| compound | space group | system | lab value | functional | remark | calculated band-gap energy [eV] |
|---|---|---|---|---|---|---|
| corundum-type dititanium trioxide | - | (0001) face, 9.3-Å-thick slab | bulk Ti2O3 (corundum, R-3c): band gap = 0.2 eV (298 K) | DFT (r2SCAN) | - | 0.0 |
| rhombohedral lutetium orthoaluminate | R3c | - | - | HSE06@PBE | - | 7.2 |
| tetragonal zinc(II) chloride | I-42d | - | - | HSE06@PBE | - | 5.6 |
| tetragonal Rb3TaO8 | I-42m | - | - | mBJ | - | 5.4 |
| orthorhombic ordered Ge0.8Si0.2 | Imm2 | - | Ge0.8Si0.2 (alloy, Fd-3m): band gap = 0.86 eV (single crystal) | DFT (r2SCAN) | - | 0.7 |
| Al3Ga3AsP5 | Cm | - | - | HSE06@PBE | - | 2.2 |
| rhombohedral ordered ZnS0.6Se0.4 | R3m | (11-20) face, 7.7-Å-thick slab | - | DFT (LDA) | - | 2.3 |
| A-type yttrium sesquioxide | - | (0001) face, 11.6-Å-thick slab | bulk Y2O3 (Ia-3): band gap = 5.6 eV (approximate value) | HSEsol | - | 5.6 |
| trigonal ordered Sn0.5Si0.5C | P3m1 | (11-20) face, 6.7-Å-thick slab | - | PBE0@PBE | - | 2.1 |
| tetragonal Sr2TiSnO6 | I4/m | (1 0 0) face, 5.6-Å-thick slab | - | PBE0 | - | 5.2 |
| hexagonal YSc | P-6m2 | (11-20) face, 10.3-Å-thick slab | - | DFT (LDA) | - | 0.0 |
| orthorhombic K2AuBi | Cmcm | - | - | HSE06@PBE | - | 1.4 |
| monoclinic Ga5AlN6 | Cm | - | - | HSE06@PBE | - | 3.6 |
| rhombohedral Si3C | R3m | (11-20) face, 8.2-Å-thick slab | - | WC | - | 0.0 |
| diamond cubic Si | Fd-3m | (110) surface, 7.7 Å film, hydrogen-capped | bulk Si (Fd-3m): band gap = 1.11 eV (300 K) | WC | - | 1.1 |
| orthorhombic Cs2PdHgI3Cl3 | Fmm2 | - | - | HSE06@PBE | - | 2.3 |
| WMoO6 | Pmn21 | sheet, 2 layers | - | DFT (LDA) | - | 1.2 |
| orthorhombic TiC2O6 | C222 | - | - | GW (G₀W₀@PBE) | - | 4.9 |
| In3Al2P3As2 | Cm | - | - | PBE+D3(BJ) | - | 0.8 |
| tetragonal SiGe5 | I-4m2 | - | - | HSE06@PBE | - | 0.9 |
| LiBi2NbO6 | Pm | - | - | HSEsol | - | 3.5 |
| monoclinic TiVSe2Te2 | Pm | atomically thin sheet, 2 ML | - | PBE+D3(BJ) | - | 0.0 |
| orthorhombic Na2Ag4NbBiTe8 | Amm2 | - | - | optB86b-vdW | - | 0.0 |
| trigonal SrMn2As2 | P-3m1 | (11-20) face, 7.9-Å-thick slab | - | DFT-PBE | not the ground state | 0.0 |
| rhombohedral ordered Sc0.5Al0.5N | R-3m | (10-10) face, 5.3-Å-thick slab | - | hybrid DFT (HSE06) | - | 1.2 |
| MgScAlO4 | R3m | - | - | DFT-PBE | - | 4.4 |
| monoclinic PtPdSe4 | P2_1/c | - | - | HSE06@PBE | - | 0.9 |
| hcp Zn | P63/mmc | (0001) surface, 16.2 Å film | bulk Zn (P63/mmc): band gap = 0 eV (a metal, no gap) | revPBE | - | 0.0 |
| YAuPb | - | slab cut parallel to the (110) plane, thickness ≈ 10 Å, Ir substituted for the outermost Au | - | optB86b-vdW | - | 0.0 |
| AlGa3P4 | P-43m | - | - | DFT-PBE | - | 1.6 |
| CuPt-ordered Ga2PAs | R3m | - | Ga2PAs (alloy, F-43m): band gap = 2.0 eV (300 K) | WC | - | 0.7 |
| SnPtSe4 | - | sheet | - | hybrid DFT (HSE06) | - | 1.6 |